Calculated properties

Task: estimate the rVV10+U result for a (001) film of CoO (about 12 Å thick) (remark: not the ground state).
Answer: work function 4.84 eV

Task: estimate the PBE result for an ultrathin sheet of Hf3 S4 Se2 (space group Cm, no. 8) (1-layer) (remark: doubtful).
Answer: ionization energy 5.88 eV

Q: What does PBE give for Si3Ge3N8 (space group C2) (remark: doubtful: it includes the strain energy of another functional's geometry)?
A: The energy of mixing from Ge3N4 and Si3N4 in the I-43d structure is 2.077 meV/atom.

Task: estimate the PBE result for neutral $\mathrm{V_{O}}$ (next to 2 Ti and 1 Zr) in ordered Zr$_{0.5}$Ti$_{0.5}$O$_2$ (space group Pmc2$_1$, no. 26) (supercell of 24 atoms).
Answer: theoretical widest gap near the Fermi level 3.046 eV and theoretical gap between filled and empty levels 0.110 eV
Experiment gives undoped Zr0.5Ti0.5O2 (alloy, Pbcn) a band gap of 3.65 eV (diffuse reflectance at room temperature).

Task: estimate the PET-MAD-S 1.6 (machine-learned potential) result for neutral $\mathrm{Mo_{Nb}}$ in Mo1 Nb2 W2 (space group I4/mmm, no. 139) (25-atom supercell, referenced to the pure elements).
Answer: defect formation energy 0.17 eV

Q: What does PET-OMat-S (machine-learned potential) give for monoclinic CoGe?
A: The volume is 13.4 Å³/atom.

Q: What does PBE give for InGaS3 (space group R32)?
A: The hole mass (harmonic mean over directions) is 0.639 m_e.

Q: What does rigid-ion Morse (force field) give for α-cristobalite SiO$_2$?
A: The volume is 13.3 Å³/atom.
When it is measured, the volume is 14.27 Å³/atom (296 K, diffraction).

Task: estimate the PBEsol result for the Co1 Fe2 (100) surface (space group Fmmm, no. 69) (7.0 Å thick film).
Answer: density of states within about 0.2 eV of the Fermi level 1.003 states/eV per atom, spin polarisation near the Fermi level -65.11 % and largest spin moment on one atom 2.914 μB

Task: estimate the PBEsol result for a (001)-oriented surface of powellite (CaMoO$_4$) (11.3 Å thick film).
Answer: electron affinity 4.12 eV

Task: estimate the r2SCAN result for $\mathrm{In_{Cd}}$ in Cd1 F6 Sn1 (space group R$\bar{3}$, no. 148) (1 of 4 replaced).
Answer: theoretical widest gap near the Fermi level 4.215 eV and theoretical gap between filled and empty levels 0.000 eV

Task: estimate the PBEsol result for MgCoO2 (space group R-3m).
Answer: density of states within about 0.4 eV of the Fermi level 0.571 states/eV per atom, spin polarisation near the Fermi level -98.23 % and largest spin moment on one atom 2.557 μB

Q: What does HSE06 give for the (11-20) surface of PbSiC2 (space group P3m1) (3.4 Å film)?
A: The electron affinity is 3.98 eV.

Q: What does PBE+D3(BJ) give for neutral $\mathrm{S_{Mo}}$ (site 2 of 3) in Mo3 S8 Ta1 (space group Pmm2, no. 25) (24-atom supercell, referenced to the pure elements)?
A: The defect formation energy is 5.63 eV.

Task: estimate the PBE result for $\mathrm{Sb_{Ge}}$ (site 3 of 8) in Ge2 Si1 (space group P3m1, no. 156) (12.5% Sb doping).
Answer: theoretical gap between filled and empty levels 0.000 eV

Q: What does r2SCAN give for the As3 Ga2 In1 (100) surface (space group I$\bar{4}$m2, no. 119) (8.3 Å thick film)?
A: The electron affinity is 3.87 eV.